DFT results

AuGeF6 [P-1, No. 2] by r2SCAN+rVV10 -> average volume per atom 13 A^3/atom
Zr2AuGa2 [P4/mbm] by r²SCAN -> average volume per atom 18 A^3/atom
YScMgAg [P4mm, No. 99] by r²SCAN -> average volume per atom 24 A^3/atom
Y2IrGa3 [P63/mmc] by r²SCAN -> average volume per atom 19 A^3/atom
Cs4EuCl6 [R-3c, No. 167] by r2SCAN+rVV10 -> average volume per atom 37 A^3/atom
VCr5Ir6 [Immm] by r²SCAN -> average volume per atom 14 A^3/atom
NaFeHfS3 [P-1] by r²SCAN -> average volume per atom 20 A^3/atom
Cu2SbSe4 [P-42m, No. 111] by r²SCAN -> average volume per atom 24 A^3/atom
Bi2PuO6 [Immm, No. 71] by r²SCAN -> average volume per atom 13 A^3/atom
Sc3CoAs2 [Pnma] by r²SCAN -> average volume per atom 18 A^3/atom
Ca3NbPd12 [P4/mmm] by r²SCAN -> average volume per atom 17 A^3/atom
La8As4PS3 [R-3m, No. 166] by r2SCAN+rVV10 -> average volume per atom 28 A^3/atom
CsLi2Cl2F [Cmcm, No. 63] by r2SCAN+rVV10 -> average volume per atom 24 A^3/atom
La5Mg [C2/m, No. 12] by r²SCAN -> average volume per atom 36 A^3/atom
Sc3Ir2Sn3 [P-62m, No. 189] by r²SCAN -> average volume per atom 20 A^3/atom
La2RhPd3P4 [P-4m2] by r²SCAN -> average volume per atom 18 A^3/atom
Ba5Sn2Sb6 [Pbam] by r2SCAN+rVV10 -> average volume per atom 38 A^3/atom
Mg3FeO4 [P-1, No. 2] by r2SCAN+U -> average volume per atom 10 A^3/atom
La4Sb2N2S [C2/m, No. 12] by r2SCAN+rVV10 -> average volume per atom 27 A^3/atom
Sr3Bi4 [Cmcm, No. 63] by r2SCAN+rVV10 -> average volume per atom 35 A^3/atom
Ca7RuN6 [Pbcn, No. 60] by r²SCAN -> average volume per atom 16 A^3/atom
Na4CoPoO6 [P2/c] by r2SCAN+U -> average volume per atom 12 A^3/atom
Fe4Co3 [R-3m] by r²SCAN -> average volume per atom 11 A^3/atom
C4H12O3Si [P2_1/c, No. 14] by r2SCAN+rVV10 -> average volume per atom 9 A^3/atom [measured: volume = 9.08 Å³/atom (100 K, diffraction)]